Computed values

NaCu2S2 (P-3m1) by r2SCAN → cell volume per atom 17.0 Å³ per atom
cubic ZrO2 (Fm-3m) by r²SCAN+rVV10 → cell volume per atom 10.9 Å³ per atom; vs observed: volume = 11.34 Å³/atom (diffraction)
tetragonal tungstic oxide (P4/nmm) by HSE06 → cell volume per atom 13.9 Å³ per atom; vs observed: volume = 13.83 Å³/atom (diffraction)
orthorhombic silver(I) perrhenate (Cmcm) by r2SCAN → total (electronic + ionic) dielectric constant used for polaron modeling 5.3
Ra2TiO4 (P21/c) by HSE06 → calculated direct band gap 5.42 eV, volumetric mass density 7.04 g/cc
monoclinic SrPuCl4 (C2/c) by LDA → attenuation length at a wavelength of 30.4 nm from time-dependent DFT 39.3 nm, attenuation length at a wavelength of 58.4 nm from time-dependent DFT 11.0 nm, 30.4 nm reflectivity calculated with time-dependent DFT 0.73 %, 58.4 nm reflectivity calculated with time-dependent DFT 5.1 %, ratio of the absorption depth at 30.4 nm to that at 58.4 nm 3.6
orthorhombic Ba5Sb4 (Cmce) by r²SCAN+rVV10 → formation energy from the elements -1.32 eV per atom
Pd3HgTlSe2 (R-3m) by PBEsol, at 300 K with vibrations → vibrationally corrected PBEsol equilibrium volume at 300 K 20.05 Å³ per atom